{"formula": "La2Ru6SiGe3", "sg": "P-6m2", "xc": "optB88-vdW", "remark": "doubtful: it includes the strain energy of another functional's geometry", "ΔEf [eV per atom]": -0.34}
{"formula": "SrB6", "sg": "Pm-3m", "expt.": "formation enthalpy -50.4 kcal/mol (298 K)", "xc": "r²SCAN", "ΔEf [eV per atom]": -0.53}
{"formula": "VPBr", "sg": "P3m1", "xc": "DFT-LDA", "remark": "doubtful: it includes the strain energy of another functional's geometry", "ΔEf [eV per atom]": -0.50}
{"formula": "ZrSnH3", "sg": "Cmcm", "xc": "GGA-PBE", "ΔEf [eV per atom]": -0.20}
{"formula": "Sn2Si2GeC3", "sg": "R3m", "xc": "r²SCAN", "remark": "doubtful: it includes the strain energy of another functional's geometry", "ΔEf [eV per atom]": 0.38}
{"formula": "Cu3TaSe2S2", "sg": "Cmm2", "xc": "rev-vdW-DF2", "remark": "doubtful: it includes the strain energy of another functional's geometry", "ΔEf [eV per atom]": -0.61}
{"formula": "Ge7C", "sg": "P-43m", "xc": "rSCAN", "ΔEf [eV per atom]": 0.31}
{"formula": "W2GeSi3", "sg": "Amm2", "xc": "PBE+rVV10L", "remark": "doubtful: it includes the strain energy of another functional's geometry", "ΔEf [eV per atom]": -0.25}
{"formula": "CoGa3", "sg": "P42/mnm", "expt.": "formation enthalpy -117.6 kJ/mol (powder, 298 K, direct synthesis calorimetry)", "xc": "GGA-PBEsol", "ΔEf [eV per atom]": -0.31}
{"formula": "W14TaMo", "sg": "I-42m", "xc": "RPBE", "remark": "doubtful: it includes the strain energy of another functional's geometry", "ΔEf [eV per atom]": 0.08}
{"formula": "BiSbTe3", "sg": "P21/m", "xc": "PET-OMAD-S+D3(BJ) (machine-learned potential)", "ΔEf [eV per atom]": -0.17}
{"formula": "Y4BiSb3", "sg": "Pm-3m", "xc": "MACE-MPA-0 (machine-learned potential)", "ΔEf [eV per atom]": -1.10}
{"formula": "litharge (lead monoxide)", "case": "ultrathin sheet, 1 layer", "xc": "vdW-DF-C09", "ΔEf [eV per atom]": -1.08}
{"formula": "La3ScIn2", "sg": "P-3m1", "xc": "GGA-PBE", "ΔEf [eV per atom]": -0.33}
{"formula": "In3GaTe4", "sg": "I422", "xc": "r²SCAN", "remark": "doubtful: it includes the strain energy of another functional's geometry", "ΔEf [eV per atom]": -0.32}
{"formula": "In4GaSb2As3", "sg": "Cm", "xc": "DFT-LDA", "ΔEf [eV per atom]": -0.16}
{"formula": "In2Ga4As3P3", "sg": "Cm", "xc": "SevenNet-l3i5 (machine-learned potential)", "ΔEf [eV per atom]": -0.32}
{"formula": "Ti6Ni16Ge7", "sg": "Fm-3m", "xc": "r²SCAN", "remark": "doubtful: it includes the strain energy of another functional's geometry", "ΔEf [eV per atom]": -0.50}
{"formula": "MgGeO3", "sg": "R32", "expt.": "MgGeO3 (phase not stated): formation enthalpy -1208.3 kJ/mol (298 K)", "xc": "GGA-PBE", "remark": "doubtful: it includes the strain energy of another functional's geometry", "ΔEf [eV per atom]": -2.04}
{"formula": "HfRe2", "sg": "P6_3/mmc", "xc": "PET-MAD-S 1.6 (machine-learned potential)", "ΔEf [eV per atom]": -0.45}
{"formula": "tetragonal FeTe", "sg": "P4/nmm", "case": "sheet, 1 layer", "xc": "optB88-vdW", "remark": "doubtful: it includes the strain energy of another functional's geometry", "ΔEf [eV per atom]": 0.20}
{"formula": "AlPN2", "sg": "C2/m", "xc": "MACE-MPA-0 (machine-learned potential)", "remark": "doubtful: it includes the strain energy of another functional's geometry", "ΔEf [eV per atom]": -0.48}
{"formula": "yttrium orthotantalate", "sg": "I-4m2", "expt.": "YTaO4 (M' monoclinic, P2/c): formation enthalpy -2067 kJ/mol (powder, 298 K, oxide melt solution calorimetry with literature oxide enthalpies)", "xc": "revPBE", "ΔEf [eV per atom]": -3.14}
{"formula": "Ge3Si", "sg": "P-4m2", "xc": "PET-OMat-S (machine-learned potential)", "ΔEf [eV per atom]": 0.02}